crystal	symmetry	case	functional	remark	result	experiment
Ba1 Nb2 O6 Sn1	P4/mmm	-3% biaxial strain in the (001) plane, other dimensions held	SevenNet-0 (machine-learned potential)	-	energy relative to the unstrained structure 34.05 meV atom⁻¹; average in-plane stress (tensile positive) -14.02 GPa	-
ordered Ga$_{1.5}$Al$_{0.5}$O$_3$	Cm	-1% biaxial strain in the (010) plane	DFT (PBEsol)	-	distance from O to its farthest first-shell neighbor 2.064 Å; ε$_{zz}$ (z normal to the (010) plane) 0.576 %	-
Ge2 Sc2 Te5	P$\bar{3}$m1	+1% biaxial strain in the (0001) plane	DFT-LDA	doubtful	average electron effective mass 0.46 m_0	-
Hf1 N3 Zr2	I4/mmm	-	SevenNet-0 (machine-learned potential)	-	cell volume per atom 12.1 A^3/atom	-
rock-salt LaP	Fm$\bar{3}$m	+3% biaxial strain in the (001) plane	DFT (PBE)	doubtful	DOS within ~0.2 eV of E$_F$ 0.070 states/eV per atom	-
HfTiNb2N4	P2/m	-2% uniaxial strain along [010]	DFT (PBEsol)	-	a 5.354 Å; cell parameter along the b axis 3.024 Å; c lattice constant 5.402 Å; density ρ 9.392 g cm⁻³; mean NN distance 2.154 Å; minimum first-shell coordination distance d$_{min}$ of Nb 2.184 Å	-
hexagonal BaTiO$_3$	P6$_3$/mmc	-2% uniaxial strain along [0001]	DFT (PBE)	-	cell volume per atom 13.3 A^3/atom	unstrained BaTiO3 (P63/mmc): volume = 13.21 Å³/atom (296 K, diffraction)
Co1 Ni2 Ru1	Cc	+2.4% uniaxial strain along [100], other dimensions held	DFT (PBE)	-	mean NN distance 2.516 Å; minimum first-shell coordination distance d$_{min}$ of Co 2.502 Å; distance from Co to its farthest first-shell neighbor 2.655 Å	-
Ta4WN5	P-6m2	-1% uniaxial strain along [0001]	PET-OMat-S (machine-learned potential)	-	cell volume per atom 10.8 A^3/atom	-
Cl3 I3 Pb1 Ti1	-	two-dimensional structure, -0.8% biaxial strain in its plane	PET-MAD-S 1.6 (machine-learned potential)	-	energy relative to the unstrained structure 0.331 meV atom⁻¹; mean in-plane stress (σ$_{xx}$ + σ$_{yy}$)/2 (negative in compression) -0.113 N/m	-
ordered Hf$_{0.25}$Zr$_{0.25}$Ti$_{0.5}$Si	Pm	-	DFT (PBEsol)	-	minimum first-shell coordination distance d$_{min}$ of Si 2.417 Å; distance from Si to its farthest first-shell neighbor 2.850 Å	-
Al1 C2 Nb1	P4/mmm	-	DFT (PBEsol)	-	density ρ 5.749 g cm⁻³; mean NN distance 2.179 Å; a 3.081 Å; c lattice constant 4.379 Å; average distance from the Nb site to its 6 nearest neighbors 2.182 Å	-
O5 Sn2 Zn1	Cmcm	-	DFT (PBEsol)	doubtful	directionally averaged hole effective mass (harmonic mean) 1.216 m_0	-
Hf1 N3 Ta1 Ti1	P$\bar{3}$m1	-1.5% biaxial strain in the (0001) plane	DFT-LDA	-	DOS within ~0.4 eV of E$_F$ 0.363 states/eV per atom; average in-plane stress (tensile positive) -8.151 GPa	-
Al2 Lu1 O6 Y1	P$\bar{3}$m1	+0.8% biaxial strain in the (0001) plane	PW91	-	theoretical VBM–CBM gap 3.45 eV	-
ordered AlSe$_{0.75}$S$_{0.25}$	P3m1	-	TPSS	-	directionally averaged hole effective mass (harmonic mean) 0.489 m_0	-
ordered Si$_{1.5}$Ge$_{0.5}$C	Cmc2$_1$	-	DFT (PBE)	-	cell volume per atom 13.4 A^3/atom	-
Br1 N1 Ni2	P3m1	-	revPBE	-	DOS within ~0.2 eV of E$_F$ 1.033 states/eV per atom	-
ordered KCl$_{0.75}$Br$_{0.25}$	Pmmm	-	MACE-MPA-0 (machine-learned potential)	-	cell volume per atom 29.3 A^3/atom	-
Gd2 Ir1 Si3	P6/mmm	-	PBE+U	-	cell volume per atom 19.8 A^3/atom	-
Cd1 Ni1 O2	R$\bar{3}$m	-	DFT (PBE)	-	formation energy -0.72 eV atom⁻¹	-
Ag1 Al2 Cu1	P$\bar{6}$m2	-1.5% biaxial strain in the (0001) plane, other dimensions held	DFT (PBEsol)	-	DOS within ~0.2 eV of E$_F$ 0.229 states/eV per atom; average in-plane stress (tensile positive) -4.285 GPa	-
Ga4Se3Te3	P2/m	-	PBE+D3(BJ)	-	formation energy -0.31 eV atom⁻¹	-
Sb1 Sn1	P4/mmm	+1.5% uniaxial strain along [110], other dimensions held	DFT (PBE)	-	lowest optical phonon frequency at Γ (imaginary shown as negative) 17.81 1/cm	-
ordered W$_{0.5}$Mo$_{0.5}$S$_2$	-	two-dimensional structure, -0.5% biaxial strain in its plane	HSE06 hybrid DFT	-	theoretical E$_g$^dir 2.301 eV	-
Bi1 Li1 O3	R$\bar{3}$c	-	MACE-MPA-0 (machine-learned potential)	-	elastic tensor component C$_{44}$ 55.81 GPa	-
orthorhombic MgGeN2	Pna21	+1% biaxial strain in the (100) plane	optB88-vdW	-	cell volume per atom 12.3 A^3/atom	-
Ag1 Cr2 K3 O8	P$\bar{3}$m1	on the lattice of K3NaCr2O8	DFT (PBE)	doubtful	directionally averaged hole effective mass (harmonic mean) 5.319 m_0	-
Mg2 Zn1	P$\bar{6}$2m	-	DFT (PBE)	-	DOS within ~0.2 eV of E$_F$ 0.364 states/eV per atom; relative energy E$_{rel}$ (reference: P$\bar{6}$m2 structure) -9.15 meV atom⁻¹	-
trigonal Te	P3$_1$21	-	DFT-LDA	-	cell volume per atom 30.9 A^3/atom	volume = 33.94 Å³/atom (diffraction)
Ba2 Bi1 In1	Amm2	-	r2SCAN meta-GGA	-	DOS within ~0.2 eV of E$_F$ 0.512 states/eV per atom; mean Fermi velocity ⟨v$_F$⟩ 3.372 10⁵ m/s	-
AuTe2I	Pmma	+2.4% biaxial strain in the (001) plane	SCAN	-	energy relative to the unstrained structure 7.779 meV atom⁻¹; average in-plane stress (tensile positive) 1.658 GPa	-